Formula, Symmetry, System, Method, Remark, Result, observed
Na2FBr, Pmmn, -2.4% (100) biaxial strain, PBE0, -, theoretical smallest direct gap 5.503 eV, -
Al3P2As, P3m1, -2.4% (0001) biaxial strain, PBEsol, -, theoretical band gap 0.94 eV, -
SnSiC2, P-6m2, -, LDA, -, mean electron mass 0.30 electron masses, -
Cd3Zn3S5Te, P3m1, -, PET-OMat-S (machine-learned potential), -, volume 24.5 Å³ per atom, -
Cd4SSe2Te, P4mm, -, rev-vdW-DF2, -, density 6.630 g/cm³; mean distance to the nearest neighbour 2.753 Å; lattice constant a 4.041 Å; lattice constant c 11.77 Å; mean distance from the Cd site to its first shell of neighbours 2.812 Å, -
ZrSnS4, -, "sheet, +2% uniaxial strain in its plane, at right angles to a shortest lattice vector, other dimensions held", HSE06, -, theoretical band gap 1.10 eV, -
AlN (aluminum nitride), F-43m, -, MACE-MPA-0+D3(BJ) (machine-learned potential), without LO-TO splitting, top optical phonon 636 cm⁻¹, "AlN (F-43m): highest zone-centre phonon = 646 cm⁻¹ (film, infrared spectroscopic ellipsometry)"
Al2Cu, P-3m1, +1% biaxial strain in the (0001) plane, LDA, -, "density of states within about 0.2 eV of the Fermi level 0.225 states/eV per atom; mean Fermi velocity 10.34 10⁵ m/s; mean in-plane stress, positive in tension 1.782 GPa", -